r2SCAN+D3(BJ)-ATM+SOC run on CsKRb2Mg4Bi4 (I4mm) finished: mean atomic volume = 35.4 Å^3/atom
MS2 run on ScAlO3 (Pm-3m) finished: mean atomic volume = 9.5 Å^3/atom; vs experiment: ScAlO3 (Pnma): volume 9.30 Å³/atom (293 K, diffraction)
DFT-PBEsol run on Ca4ZnAl (P4/mmm) finished: mean atomic volume = 29.5 Å^3/atom
optB88-vdW run on CuZn2GaTe4 (I-42m), ε_biax = -1.6% in the (100) plane finished: mean atomic volume = 28.4 Å^3/atom
GFN1-xTB (tight binding) run on GaAl2P3 (Imm2), ε_biax = +1% in the (001) plane finished: mean atomic volume = 22.0 Å^3/atom
DFT (r2SCAN) run on HfZr3O8 (I-42m) finished: mean atomic volume = 11.2 Å^3/atom
TM run on W3Ta (P4/mmm) finished: mean atomic volume = 16.3 Å^3/atom
hybrid DFT (HSE06) run on TaCo2 (Cmmm) finished: mean atomic volume = 12.3 Å^3/atom; vs experiment: TaCo2 (Fd-3m): volume 12.59 Å³/atom (diffraction)